ordered IrBiSe₀.₇₅S₀.₂₅ [R3] / HSE06 / theoretical band-gap energy: 1.2 eV
α-quartz SiO2 [P3221], +6.75% shear strain between [1-100] and [0001] / r²SCAN / theoretical band-gap energy: 6.5 eV [experimental value: unstrained SiO2 (quartz, P3121): band gap = 9.0 eV (approximate)]
wurtzite BeO [P63mc], +3.6% uniaxial strain along [1-100] / revM11 / theoretical band-gap energy: 15.4 eV [experimental value: unstrained BeO (wurtzite, P63mc): band gap = 10.6 eV]
InTaSe₄ [P2/c], ε_[100] = +1%, uniaxial / HISS+SOC (remark: doubtful) / theoretical band-gap energy: 0.5 eV
V₂IrCu [P4/mmm] / r2SCAN+SOC / theoretical band-gap energy: 0.0 eV
CsInMo₂O₈ [P3̄m1] / DD-RSH-CAM / theoretical band-gap energy: 8.4 eV
CuCrSe₂ [R3m], at a pressure of 5 GPa / PBEsol / theoretical band-gap energy: 0.0 eV
orthorhombic SiS2 [Ibam] / HSE12s / theoretical band-gap energy: 3.9 eV